Calculated properties

crystal; symmetry; case; functional; remark; result; lab value
tetragonal Cs2FeBrF6; I4/mmm; ε = +2.4% along [110], all other strain components zero; HSE06; -; "largest on-site spin moment 4.323 Bohr magnetons; strain energy 0.927 meV per atom; σ (uniaxial, tension positive) 0.830 GPa"; -
hexagonal MnTe2; P6_3mc; same cell size and shape as TiTe2; HSE06; -; largest on-site spin moment 3.949 Bohr magnetons; unstrained MnTe2 (cubic, Pa-3): ordered moment = 5 μB (for Mn, 4.2 K)
hexagonal MoReTe4; P-6m2; -; HSE06; doubtful: the run may have ended in a false, metastable or unconverged electronic or spin state; largest on-site spin moment 0.995 Bohr magnetons; -
trigonal InSnCrCl6; P3; under +4.5% shear between [1-100] and [11-20]; HSE06; -; largest on-site spin moment 2.837 Bohr magnetons; -
Ba2FeMoO6; P4/mmm; -; HSE06; doubtful; largest on-site spin moment 4.149 Bohr magnetons; Ba2FeMoO6 (Fm-3m): ordered moment = 4.1 μB (for Fe, give or take 0.1, at 10 K, by neutron diffraction, on a powder)
beta-oxygen (O); -; (0001) plane strained biaxially by +2%; r2SCAN+D3(BJ); -; "largest on-site spin moment 0.661 Bohr magnetons; strain energy 0.351 meV per atom; mean in-plane stress σ_∥ (positive = tensile) 0.142 GPa"; -
ScHfCoZn; P4mm; spins alternating (001) planes; PBEsol; doubtful; largest on-site spin moment 0.275 Bohr magnetons; -
tetragonal MnGe4S5; I4; same cell size and shape as MnGe4Se5; LDA; -; largest on-site spin moment 4.054 Bohr magnetons; -
monoclinic C10H24N2NiO6; C2; -; r2SCAN+SOC; -; "largest on-site spin moment 1.670 Bohr magnetons; magnitude of the largest atomic orbital magnetic moment 0.074 Bohr magnetons"; -
CuCr2Te4; Fd-3m; spins parallel; HSE06; -; largest on-site spin moment 3.223 Bohr magnetons; CuCr2Te4 (spinel, Fd-3m): ordered moment = 1.982 μB (for Cr, 298 K, B site)
monoclinic H4MnO2F2; C2/m; same cell size and shape as H4CuO2F2; MS-PBEl; -; "largest on-site spin moment 4.594 Bohr magnetons; median photon energy of the optical transitions 14.36 eV"; -
cubic VF3Cl; Pm-3m; -; LAK; -; largest on-site spin moment 1.800 Bohr magnetons; -
hexagonal PuF3; P6_3/mmc; -; PBEsol+U+SOC; -; "largest on-site spin moment 4.702 Bohr magnetons; magnitude of the largest atomic orbital magnetic moment 2.597 Bohr magnetons"; -
triclinic MgMn2NbO6; P1; -; PBEsol+U; -; largest on-site spin moment 4.580 Bohr magnetons; -
Zn2CrO4; C2/c; -; BLYP; -; largest on-site spin moment 1.740 Bohr magnetons; -
monoclinic LiY2RuO6; C2/m; pressure: 10 GPa; HSE06; -; largest on-site spin moment 2.126 Bohr magnetons; -
tetragonal CsRb2MnO4; I-42m; pressure: 1.5 GPa; PBEsol+SOC; -; "largest on-site spin moment 1.568 Bohr magnetons; magnitude of the largest atomic orbital magnetic moment 0.032 Bohr magnetons"; -
tetragonal VO2; I4_1/a; same cell size and shape as NbO2; BLYP; -; largest on-site spin moment 1.081 Bohr magnetons; -
rhombohedral H4MnP3NS6; R3; -; r2SCAN; -; largest on-site spin moment 4.425 Bohr magnetons; -
triclinic C5H10N2NiO8; P-1; -; BEEF-vdW; -; largest on-site spin moment 1.633 Bohr magnetons; -
magnetite (Fe3O4); Fd-3m; uniaxial [110] strain of +2%; HSE06; -; largest on-site spin moment 4.036 Bohr magnetons; unstrained Fe3O4 (Fd-3m): ordered moment = 3.82 μB (single crystal, for Fe, 298 K, A (tetrahedral) site, 1.2% Ti, room temperature uncertain)
trigonal PbMnZnF6; P312; same cell size and shape as BaMnZnF6; r2SCAN; -; largest on-site spin moment 4.614 Bohr magnetons; -
rhombohedral LaFeO3; R-3c; 90° spiral magnetic order; WC; doubtful; largest on-site spin moment 3.018 Bohr magnetons; LaFeO3 (orthorhombic perovskite, Pnma): ordered moment = 4.6 μB (for Fe)
Na2ScTiS4; P2/m; -; HSE06; -; largest on-site spin moment 0.868 Bohr magnetons; -
rhombohedral CoSnBr6; R-3; -; N12; -; largest on-site spin moment 2.229 Bohr magnetons; -
CrOCl; -; sheet; PBEsol+U; -; largest on-site spin moment 3.056 Bohr magnetons; -
rhombohedral Gd6UO12; -; -; PBEsol+SOC; -; "largest on-site spin moment 6.732 Bohr magnetons; magnitude of the largest atomic orbital magnetic moment 0.016 Bohr magnetons"; -
triclinic C8H12Cl4N4O2V2; P-1; -; r2SCAN+D3(BJ); -; largest on-site spin moment 0.734 Bohr magnetons; -
trigonal Cu2FeAlO4; P-3m1; -; GAM; -; largest on-site spin moment 3.999 Bohr magnetons; -
LaSm3N4; Pm-3m; -3.6% uniaxial strain along [110], other dimensions held; HSE06; -; largest on-site spin moment 4.958 Bohr magnetons; -
Fe3C; R-3c; spins 120° order; PBEsol; -; "largest on-site spin moment 1.591 Bohr magnetons; total energy with respect to the ferromagnetically initialised state 96.25 meV per Fe atom"; -
trigonal Cs2NaMnH6; P-3m1; (0001) plane strained biaxially by -1.5%; PBEsol; -; "largest on-site spin moment 2.074 Bohr magnetons; magnetocrystalline anisotropy energy E_MCA (positive favors an easy axis) -0.058 meV per atom; magnetocrystalline anisotropy energy per unit volume (positive values favor an easy axis) -0.521 MJ/m³; orbital contribution to the magnetic moment of the most magnetic element -0.016 Bohr magnetons; strain energy 1.176 meV per atom; mean in-plane stress σ_∥ (positive = tensile) -0.562 GPa"; -